GFN1-xTB (tight binding) gives InGaAl8P10 [Pm] a bulk modulus of 70 GPa.

PET-OMAD-S (machine-learned potential) predicts that AgPt intermetallic [P4/mmm] has a bulk modulus of 181 GPa.

MACE-MPA-0 (machine-learned potential) predicts that KTl2Bi3S6 [C2/m] has a bulk modulus of 39 GPa.

MACE-MPA-0+D3(BJ) (machine-learned potential) predicts that GaIn$_{4}$Sb$_{2}$As$_{3}$ [Cm] has a bulk modulus of 51 GPa.

PBEsol gives CaSrPBr [P4/mmm] a bulk modulus of 44 GPa.

PBE gives Al$_{4}$As$_{2}$S$_{3}$ [P-6m2] a bulk modulus of 69 GPa.

PBE gives Ga$_{2}$AlB$_{3}$P$_{6}$ [Cm] a bulk modulus of 103 GPa.

MACE-MPA-0 (machine-learned potential) predicts that Ga$_{2}$InB$_{2}$P$_{5}$ [I-4m2] has a bulk modulus of 87 GPa.

r2SCAN+D3(BJ) gives potassium sodium chloride (KNa$_{2}$Cl$_{3}$) [Immm] a bulk modulus of 25 GPa.

MACE-MPA-0+D3(BJ) (machine-learned potential) gives Mg$_{6}$SeTe$_{5}$ [Cm] a bulk modulus of 42 GPa.

PET-OMat-S (machine-learned potential) predicts that ordered FeSn$_{0.5}$Ge$_{0.5}$ [P-6m2] has a bulk modulus of 98 GPa.

PBE gives AlInPSb [P3m1] a bulk modulus of 51 GPa.

PET-MAD-S 1.6 (machine-learned potential) predicts that MoWS$_{2}$O$_{2}$ [Cmmm] has a bulk modulus of 210 GPa.

SevenNet-0 (machine-learned potential) predicts that GaAlSc$_{2}$SiO$_{8}$ [Cm] has a bulk modulus of 151 GPa.

PBE gives Co$_{4}$Al$_{3}$Fe intermetallic [Im-3m] a bulk modulus of 186 GPa.

revPBE predicts that Na$_{2}$BrF [P4/mmm] has a bulk modulus of 21 GPa.

PET-OMat-S (machine-learned potential) gives InCuSeS [Cc] a bulk modulus of 58 GPa.

PET-OMat-S+D3(BJ) (machine-learned potential) predicts that Al$_{2}$Ga$_{2}$ScInN$_{6}$ [Cm] has a bulk modulus of 165 GPa.

PBEsol predicts that cesium rubidium palladium chloride (CsRbPdCl$_{6}$) [F-43m] has a bulk modulus of 12 GPa.

PET-OMat-S (machine-learned potential) gives Ca$_{8}$P$_{2}$SbAsI$_{4}$ [P-1] a bulk modulus of 29 GPa.

MACE-MPA-0 (machine-learned potential) gives titanium niobium nitride (Ti$_{3}$NbN$_{4}$) [P4/mmm] a bulk modulus of 263 GPa.

SevenNet-l3i5 (machine-learned potential) predicts that tin lead silicide (Sn$_{2}$PbSi$_{5}$) [Pm] has a bulk modulus of 53 GPa.

PBEsol gives Sc$_{3}$In$_{3}$Ga$_{2}$BAl$_{3}$N$_{12}$ [P3] a bulk modulus of 168 GPa.

PBEsol predicts that tantalum tungsten molybdenum phosphide (TaWMoP$_{3}$) [Amm2] has a bulk modulus of 236 GPa.

PET-MAD-S 1.6 (machine-learned potential) predicts that cubic double perovskite WMgBa$_{2}$O$_{6}$ has a bulk modulus of 128 GPa. When WMgBa2O6 (Fm-3m) is measured, the bulk modulus is 137 GPa (powder, high-pressure equation of state).

PET-MAD-S 1.6 (machine-learned potential) predicts that PtPd$_{3}$Ge$_{2}$Si$_{2}$ [Pm] has a bulk modulus of 141 GPa.

PBE predicts that titanium niobium germanide (TiNbGe$_{4}$) [F222] has a bulk modulus of 126 GPa.

PET-MAD-S 1.6 (machine-learned potential) gives copper indium selenide (CuInSe$_{2}$) [P-4m2] a bulk modulus of 59 GPa. In experiments on CuInSe2 (chalcopyrite, I-42d), the bulk modulus is 62 GPa.

PBE gives ZnSiN$_{2}$ [R3m] a bulk modulus of 168 GPa.

MACE-MPA-0+D3(BJ) (machine-learned potential) predicts that yttrium lutetium oxide (YLu$_{3}$O$_{6}$) [R3] has a bulk modulus of 157 GPa.

MACE-MPA-0 (machine-learned potential) gives Ru$_{2}$PtNi intermetallic [P4mm] a bulk modulus of 229 GPa.

PBEsol gives Ga$_{2}$CO [R3m] a bulk modulus of 144 GPa.